Li2HgSiO4 (I-42m, #121); hybrid DFT (HSE06); calculated smallest direct band-gap energy Eg,dir: 3.77 eV
Ba2CuO(PO4) (Pbcm, #57); hybrid DFT (HSE06); calculated smallest direct band-gap energy Eg,dir: 3.35 eV; calculated fundamental gap including spin–orbit effects: 3.34 eV
Ca3Dy2Ge3O12 (Ia-3d, #230); hybrid DFT (HSE06) (remark: 4f levels left out); calculated smallest direct band-gap energy Eg,dir: 5.16 eV
Na4Ag2MnCl8 (Pmmm, #47); hybrid DFT (HSE06); calculated smallest direct band-gap energy Eg,dir: 3.62 eV
Ac3GaN4 (Pnma, #62); hybrid DFT (HSE06); calculated smallest direct band-gap energy Eg,dir: 2.60 eV
MoO3-II (P21/m); hybrid DFT (HSE06); calculated smallest direct band-gap energy Eg,dir: 4.20 eV; vs measured: MoO3 (orthorhombic alpha-MoO3, Pnma): smallest direct gap 3.2 eV (nanostructure, diffuse reflectance spectroscopy)
IrOsSbTeSeS (Pc); hybrid DFT (HSE06); calculated smallest direct band-gap energy Eg,dir: 1.39 eV; calculated fundamental gap including spin–orbit effects: 0.75 eV
RbGa3O5 (P212121); hybrid DFT (HSE06); calculated smallest direct band-gap energy Eg,dir: 4.17 eV; calculated fundamental gap including spin–orbit effects: 4.17 eV
MgCdSiS4 (I-4, #82); r²SCAN+rVV10; calculated smallest direct band-gap energy Eg,dir: 3.78 eV
Ge2Si (Cmcm, #63); hybrid DFT (HSE06); calculated smallest direct band-gap energy Eg,dir: 0.81 eV; calculated fundamental gap including spin–orbit effects: 0.65 eV
Sn3GeO8 (Immm, #71); hybrid DFT (HSE06); calculated smallest direct band-gap energy Eg,dir: 2.97 eV; calculated fundamental gap including spin–orbit effects: 2.97 eV; mass per unit volume: 6.80 g/cm³; energy above the lowest-energy combination of other phases: 35 meV atom⁻¹
La4Zn2NbVO12 (P-1, #2); hybrid DFT (HSE06); calculated smallest direct band-gap energy Eg,dir: 2.90 eV; calculated fundamental gap including spin–orbit effects: 2.82 eV
Y2Pt2O7 (Fd-3m); hybrid DFT (HSE06); calculated smallest direct band-gap energy Eg,dir: 3.61 eV; calculated fundamental gap including spin–orbit effects: 3.08 eV
Li2MgGeSe4 (Pmn21, #31); hybrid DFT (HSE06); calculated smallest direct band-gap energy Eg,dir: 2.88 eV; calculated fundamental gap including spin–orbit effects: 2.76 eV
TlTa7O19 (P-6c2, #188); hybrid DFT (HSE06); calculated smallest direct band-gap energy Eg,dir: 2.46 eV
CaTeF6 (Fm-3m, #225); r²SCAN0; calculated smallest direct band-gap energy Eg,dir: 6.77 eV; mass per unit volume: 2.92 g/cm³; energy above the lowest-energy combination of other phases: 135 meV atom⁻¹
Li3N (trilithium nitride) (Pm-3m, #221); hybrid DFT (HSE06); calculated smallest direct band-gap energy Eg,dir: 2.63 eV; mass per unit volume: 1.02 g/cm³; energy above the lowest-energy combination of other phases: 7 meV atom⁻¹; vs measured: Li3N (P6/mmm): density 1.28 g/cm³
ZrGeSi2Te6 (R3, #146); r²SCAN+D4; calculated smallest direct band-gap energy Eg,dir: 1.22 eV
CsCuHfSe3 (Cmcm); hybrid DFT (HSE06); calculated smallest direct band-gap energy Eg,dir: 1.17 eV; calculated fundamental gap including spin–orbit effects: 1.12 eV; vs measured: band gap 1.2 eV (powder, diffuse reflectance)
AlGeTe (R-3m, #166); hybrid DFT (HSE06); calculated smallest direct band-gap energy Eg,dir: 1.52 eV; calculated fundamental gap including spin–orbit effects: 1.08 eV
AgV2O6 (P-1); r²SCANh; calculated smallest direct band-gap energy Eg,dir: 1.57 eV; mass per unit volume: 4.87 g/cm³; energy above the lowest-energy combination of other phases: 34 meV atom⁻¹
Cd2BeO3 (Cmc21, #36); hybrid DFT (HSE06); calculated smallest direct band-gap energy Eg,dir: 2.41 eV; mass per unit volume: 6.47 g/cm³; energy above the lowest-energy combination of other phases: 60 meV atom⁻¹
Al3AsP2 (Cmc21, #36); hybrid DFT (HSE06); calculated smallest direct band-gap energy Eg,dir: 2.90 eV; calculated fundamental gap including spin–orbit effects: 2.52 eV
Li4GaAl3O8 (R-3m, #166); DFT (r2SCAN); calculated smallest direct band-gap energy Eg,dir: 6.32 eV
VS (vanadium(II) sulfide) (P1, #1); hybrid DFT (HSE06); calculated smallest direct band-gap energy Eg,dir: 1.10 eV
CsKLi4Se2S (P4/nmm); hybrid DFT (HSE06); calculated smallest direct band-gap energy Eg,dir: 3.45 eV; calculated fundamental gap including spin–orbit effects: 3.33 eV; mass per unit volume: 3.13 g/cm³; energy above the lowest-energy combination of other phases: 35 meV atom⁻¹
Na3Sr2YW4Re2O24 (I-4, #82); hybrid DFT (HSE06); calculated smallest direct band-gap energy Eg,dir: 4.47 eV; mass per unit volume: 6.05 g/cm³; energy above the lowest-energy combination of other phases: 25 meV atom⁻¹
Ac3O3(BO3) (Cmc21); hybrid DFT (HSE06); calculated smallest direct band-gap energy Eg,dir: 3.84 eV; calculated fundamental gap including spin–orbit effects: 3.84 eV
Na2NbF6 (P-31m, #162); hybrid DFT (HSE06); calculated smallest direct band-gap energy Eg,dir: 2.38 eV
BeGeN2 (Pna21, #33); hybrid DFT (HSE06); calculated smallest direct band-gap energy Eg,dir: 5.03 eV; calculated fundamental gap including spin–orbit effects: 5.03 eV; vs measured: BeGeN2 (Pmc21): band gap 4.9 eV (powder, diffuse reflectance)
MgAl6Si4C9 (P21/c, #14); HSEsol; calculated smallest direct band-gap energy Eg,dir: 2.11 eV; mass per unit volume: 3.13 g/cm³; energy above the lowest-energy combination of other phases: 28 meV atom⁻¹
Si16S31 (P1, #1); hybrid DFT (HSE06); calculated smallest direct band-gap energy Eg,dir: 3.21 eV